Calculated properties

FePt₂Ni₉ (P4/mmm, no. 123), +1% biaxial strain in the (110) plane / GGA-PBE / net spin moment 0.77 μ_B/atom
hexagonal LiO / HSE06@PBE / computed lowest direct bandgap 4.226 eV; vs lab value: optical gap = 3.0 eV (powder, 295 K, UV/Vis diffuse reflectance)
Mo₂Se₃Te (P3m1, no. 156), -1% uniaxial strain along [11-20] / GW (G0W0 from LDA) (remark: doubtful) / computed lowest direct bandgap 1.288 eV; vs lab value: Mo2Se3Te (alloy, P63/mmc): optical gap = 1.42 eV (1 layer, photoluminescence peak)
ZrGeO₄ (Cmmm, no. 65) / PW91 / hole conductivity effective mass (directional harmonic mean) 1.729 mₑ
Ge₂SSe (Amm2, no. 38) / r²SCAN+rVV10 / computed band gap 0.56 eV; vs lab value: Ge2SSe (alloy, Pnma): band gap = 1.38 eV (polarised absorption and photoreflectance)
Zr₂N₂O (P2₁/m, no. 11), -1.5% biaxial strain in the (001) plane / PET-MAD-S 1.6 (machine-learned potential) / E_strain 7.595 meV atom⁻¹ / ⟨σ_∥⟩ (tension positive) -6.450 GPa
Gd₈CoHg₃ (P6₃mc, no. 186) / PBE+U / ΔH_f -0.28 eV atom⁻¹
ZrSi (F-43m, no. 216), at 12 GPa / MS2 / computed band gap 0.00 eV; vs lab value: ZrSi (phase not stated) at ambient pressure: band gap = 0 eV (metallic, no gap)
SbAlPAs (P3m1, no. 156) / GGA-PBEsol (remark: doubtful: the cell is unstable against strain in DFT) / c11 97.61 GPa / c12 36.93 GPa / c13 11.76 GPa / c33 30.82 GPa / c44 -15.73 GPa
β-tridymite SiO₂, +0.8% uniaxial strain along [0001] / HSE06@PBE / computed lowest direct bandgap 7.128 eV; vs lab value: unstrained SiO2 (P42/mnm): optical gap = 8.75 eV (single crystal, 290 K, optical absorption threshold)
ZnCd₂Hg₃S₃Te₃ (Cm, no. 8) / r²SCAN / minimum first-shell distance around Te 2.615 Å / longest Te bond length in the first coordination shell 2.829 Å
SnSe2, sheet, +0.5% biaxial strain in its plane / GLLB-SC / computed band gap 1.58 eV
AlNbAs2Br2, sheet, +1.6% biaxial strain in its plane / r²SCAN (remark: doubtful) / electron affinity χ 5.09 eV
Ti2CGe MAX phase (P63/mmc), -2.25% uniaxial strain along [0001] / GGA-PBEsol (remark: doubtful) / Fermi-level density of states 0.389 states/eV per atom
Ta₃NbO₁₀ (Pm, no. 6) / PET-OMAD-S (machine-learned potential) / atomic volume 13.8 Å^3/atom
Pb2ZrNbO6 (P4/mmm), -2.25% uniaxial strain along [001], other dimensions held / GGA-PBE / average distance from each atom to its closest neighbor 2.204 Å / minimum first-shell distance around Pb 2.893 Å / longest Pb bond length in the first coordination shell 2.925 Å